First-principles data

Compound; Symmetry; System; Method; Remark; Result; measured
L12 Ag3Mg; -; -2.4% biaxial strain in the (001) plane; r2SCAN; -; calculated Eg 0.00 eV; -
fcc Ir; Fm-3m; -; PBEsol; -; cell volume per atom 14.1 A^3/atom; volume = 14.15 Å³/atom (diffraction)
potassium palladium bromide (K2PdBr4); P4/mmm, No. 123; +2% uniaxial strain along [001]; PBEsol; without LO-TO splitting; maximum zone-center phonon frequency (no LO-TO splitting) 259 1/cm; unstrained K2PdBr4 (P4/mmm): highest zone-centre phonon = 254 cm⁻¹ (powder, far-infrared spectrum)
NaPCO; R3m, No. 160; -; HSE06; -; calculated direct gap Eg,dir 4.104 eV; -
ordered Mg0.5Zn0.5O; R-3m, No. 166; -; LDA+U; -; lowest zone-centre optic mode frequency (negative when imaginary) 184.7 1/cm; -
strontium palladium phosphide (SrPd2P2); Fmmm, No. 69; -; AM05; -; cell volume per atom 17.2 A^3/atom; SrPd2P2 (I4/mmm): volume = 17.48 Å³/atom (diffraction)
Sn; Cmce, No. 64; -; PBEsol; -; "calculated density 6.615 g/cm³; avg. NN distance rNN 3.004 Å; a-axis length 5.446 Å; lattice parameter b 9.879 Å; lattice constant c 4.431 Å; avg. NN distance at the Sn site (7 neighbors) 3.162 Å"; Sn (I41/amd): density = 7304 kg/m³ (293 K)
GaAl2PN4; I-42m; on the lattice of GaAl2BN4; PBEsol; -; density of states within about 0.2 eV of the Fermi energy 0.292 states/eV per atom; -
CsCl-type ReTi; -; -; LDA; -; cell volume per atom 14.3 A^3/atom; volume = 14.95 Å³/atom (diffraction)
TaIrNiAl intermetallic; P4mm, No. 99; -; SevenNet-0 (machine-learned potential); "doubtful: it relaxed to a cell whose proportions differ from the given one's by over 8%; without LO-TO splitting"; maximum zone-center phonon frequency (no LO-TO splitting) 330 1/cm; -
LaScAs2; P4/mmm; -; PBEsol; -; "density of states within about 0.4 eV of the Fermi energy 0.182 states/eV per atom; Voigt–Reuss–Hill shear modulus 45.34 GPa; polycrystalline Young's modulus (Hill) 113.4 GPa; frequency of the highest optical mode at Γ in the computed cell 221.3 1/cm; excess enthalpy over a mechanical mixture of Fm-3m ScAs and Fm-3m LaAs 161.9 meV/atom; VRH Poisson's ratio 0.251"; -
L12 TiPd3; Pm-3m, No. 221; -; PBEsol; -; K0 209 GPa; -